Calculated properties

LaI3 (lanthanum triiodide) (Cmcm), (041)-oriented surface / r2SCAN+rVV10 / surface formation energy 0.2 J m-2
Pd5AuBi2 (Pmma) / DFT-r2SCAN / mass density 13.33 g/cm3 / decomposition energy ΔEd (compound minus competing phases) 22 meV atom⁻¹ / energy of cohesion 3.75 eV/atom / density of states at the Fermi level 0.37 per eV per atom
Cs2Sn2O3 (Pnma) / derived from HSE06, and from the study of self-trapping (r2SCAN, with the carrier's self-interaction removed), with any spin-orbit correction / calculated conduction band minimum relative to the small hole polaron level, with any spin-orbit correction to Eg 2.24 eV
wolframite-type scandium orthoniobate (P2/c) / HSE06, of the electrons alone, at long wavelengths / double refraction 0.114 / refractive index 2.139
RbTaI6 (R-3) / r2SCAN+rVV10 / modulus of rigidity 7 GPa / modulus of elasticity 17 GPa
Pr3Re2O10 (C2/m) / r2SCAN+rVV10, without spin-orbit coupling, averaged at 300 K, over all directions / average hole effective mass 8.84 m0
La3Cu4Sn4 (Immm), (010) surface / DFT-r2SCAN / surface formation energy 1.0 J m-2
kagome-staircase manganese(II) orthovanadate, (130)-oriented surface / r2SCAN+U / surface formation energy 0.7 J m-2
Na5YO4 (Immm) / r2SCAN+rVV10 / total magnetic moment per atom 0.0 μB per atom
Hf3N (R-3c) / r2SCAN+rVV10 / elongation of the equilibrium crystal shape 1.06 / Wulff shape flatness 1 / average surface energy γ_avg of the Wulff particle 2.41 J m-2 / formation energy ΔEf for a 5 nm crystallite -0.743 eV/atom / equilibrium crystal shape (ECS) sphericity Ψ 0.95
Rb2LiYI6 (Fm-3m) / DFT-r2SCAN / calculated energy band gap 3.4 eV
Au2RhIn (P4/mmm) / DFT-r2SCAN / E_surf for the lowest-energy termination of the most easily formed face 0.83 J m-2 / Φ (lowest-energy face, lowest-energy termination) 4.83 eV
hexagonal PuAl3 / DFT-r2SCAN / volume per atom 19 Å^3/atom
MnSeO3 (manganese(II) selenite) (Pnma) / r2SCAN+rVV10 / largest atomic magnetic moment 4.19 μ_B / saturation magnetisation μ_0M_s 0.00 T / energy gain of the FM state over the most stable alternative spin configuration -29 meV per magnetic atom [measured: ordered moment 4.64 μB (for Mn, 2.6 K, neutron powder diffraction)]
Ti2C (dititanium carbide) (R-3m) / DFT-r2SCAN / mass density 4.52 g/cm3 / decomposition energy ΔEd (compound minus competing phases) 20 meV atom⁻¹ / energy of cohesion 6.39 eV/atom / density of states at the Fermi level 0.67 per eV per atom
Rb4SiS4 (P42/nmc) / DFT-HSE06 / calculated energy band gap 3.9 eV
CaAu2Si (P21/c) / DFT-r2SCAN / mass density 9.77 g/cm3 / decomposition energy ΔEd (compound minus competing phases) 28 meV atom⁻¹ / energy of cohesion 4.00 eV/atom / density of states at the Fermi level 0.24 per eV per atom
PdCu6 (R-3m) / DFT-r2SCAN / mass density 9.61 g/cm3 / decomposition energy ΔEd (compound minus competing phases) 44 meV atom⁻¹ / energy of cohesion 3.94 eV/atom / density of states at the Fermi level 0.29 per eV per atom
YAl16Sb15O48 (R3) / optB86b-vdW / mass density 4.65 g/cm3 / decomposition energy ΔEd (compound minus competing phases) 46 meV atom⁻¹
Cu6Zn5Ge (P2/m) / r2SCAN+rVV10 / total magnetic moment per atom 0.0 μB per atom
L12 TmIn3 / DFT-r2SCAN / volume per atom 24 Å^3/atom [measured: volume 23.72 Å³/atom (diffraction)]
Sr3Sc4O9 (R3) / DFT-r2SCAN / calculated energy band gap 4.4 eV
ThTcBr (R-3m) / r2SCAN+rVV10 / energy per unit area required to peel a layer from the bulk 14.9 meV Å⁻² / non-dispersion part of the exfoliation energy 1.8 meV Å⁻²
Ti2GeSi3 (Pmmn), dilute As solute / DFT-r2SCAN / solution energy of As 0.12 eV / ΔH_sol(As) at saturation 0.69 eV / change in supercell volume due to one As atom 0.3 Å3